Compound & Space group & Case & Method & Remark & Result & observed \\
\hline
Rb$_3$Sb$_2$Br$_9$ & P$\bar{3}$m1 & - & revPBE & - & calculated least direct gap 2.20 eV & optical gap 2.48 eV (at an unstated temperature) \\
D023 hafnium trialuminide & I4/mmm & - & r2SCANh & - & volume 16.8 Å³/atom & - \\
Ba4B11O20F & Cmc21 & - & r2SCAN+D3 & - & lattice constant a 18.787 Å; lattice constant b 10.673 Å; lattice constant c 8.606 Å & a = 18.811, b = 10.715, c = 8.603 Å (296 K, diffraction, on the paper's own axes) \\
cubic boron arsenide & F$\bar{4}$3m & - & PBE0 & - & isotropic shear modulus 140 GPa; isotropic Young's modulus 319 GPa; isotropic Poisson's ratio 0.137; elastic constant C11 297 GPa; elastic constant C12 71.1 GPa; elastic constant C13 71.1 GPa & shear modulus 128 GPa (cubic), Young's modulus 388 GPa (cubic, single crystal), Poisson's ratio 0.22 (cubic), C11 285 GPa (zinc blende, single crystal, surface acoustic waves and picosecond ultrasonics), C12 76 GPa (single crystal, 295 K, picosecond interferometry) \\
tetragonal BiOCl & P4/nmm & - & HSEsol & - & calculated least direct gap 4.07 eV & smallest direct gap 3.5 eV (298 K, optical absorption) \\
BaSm$_2$Ti$_4$O$_{12}$ & Pm & - & BLYP & of the electrons alone, at long wavelengths & refractive index 2.36; birefringence 0.111 & - \\
ZnSO$_4$·7H$_2$O & P2$_1$2$_1$2$_1$ & - & rVV10 & - & elastic constant C33 38.1 GPa; elastic constant C44 12.4 GPa; elastic constant C66 19.3 GPa & - \\
trigonal antimony triiodide & - & geometry: r2SCAN-rVV10 & HSE06 with spin-orbit coupling & - & calculated least direct gap 2.26 eV & band gap 2.3 eV \\
orthorhombic zinc silicon nitride & Pna2$_1$ & r2SCAN-optimized structure & G₀W₀@r2SCAN & - & calculated band gap 5.23 eV & - \\
α-manganese(II,III) oxide & - & - & PBE+U & the highest of several in any direction & LO phonon at Γ 653 cm⁻¹ & - \\
zinc blende ZnTe & - & - & MS2 & without LO-TO splitting & highest zone-center phonon 177 cm-1 & highest zone-centre phonon 177 cm⁻¹ (zinc blende, single crystal, 300 K, off-resonance Raman) \\
europium iron garnet (Eu$_3$Fe$_5$O$_{12}$) & - & - & r2SCAN+D3 & - & magnetic moment 0.65 μB/atom & saturation moment per atom 0.139 μB (garnet) \\
senarmontite (antimony trioxide) & - & - & r2SCAN, corrected for spin-orbit coupling & - & formation energy -1.39 eV/atom & formation enthalpy -708.8 kJ/mol (cubic, 298 K) \\
antifluorite potassium oxide & - & - & vdW-DF3-opt2 & - & formation energy -1.21 eV/atom & formation enthalpy -363 kJ/mol (cubic) \\
tetragonal triuranium silicide & - & - & HSE & - & volume 19.4 Å³/atom & volume 19.77 Å³/atom (diffraction) \\
YB6 & Pm-3m & - & r2SCAN+D3 & - & elastic constant C33 492 GPa; elastic constant C44 39.8 GPa; elastic constant C66 39.8 GPa & - \\
cubic perovskite TlMnCl3 & Pm-3m & - & optB88-vdW & - & formation energy -1.30 eV/atom & - \\
TeI$_4$ (tellurium tetraiodide) & I4$_1$/amd & geometry: r2SCAN-rVV10 & HISS & - & calculated band gap 2.46 eV & - \\
pyrite-type nickel diselenide & Pa$\bar{3}$ & - & RPBE & - & calculated band gap 0.00 eV & - \\
Cr7C3 & Pnma & - & r2SCAN-L & - & volume 9.3 Å³/atom & volume 9.63 Å³/atom (diffraction) \\
α′-gallium(III) sulfide & Cc & - & vdW-DF3-opt2 & - & formation energy -0.70 eV/atom & formation enthalpy -516.3 kJ/mol, or -1.07 eV/atom (298 K) \\
MgTe$_2$O$_5$ & Pbcn & - & r2SCAN+D4 & - & formation energy -1.65 eV/atom & - \\
Y$_3$Ga$_5$O$_{12}$ garnet & - & - & HSEsol & - & lattice constant a 12.175 Å & a = 12.27 Å (garnet) \\
α-MoO3 & Pnma & - & GGA-PBE & it relaxed far from the starting structure & lattice constant a 16.741 Å; lattice constant b 3.684 Å & a = 13.86, b = 3.697, c = 3.962 Å (diffraction, on the paper's own axes) \\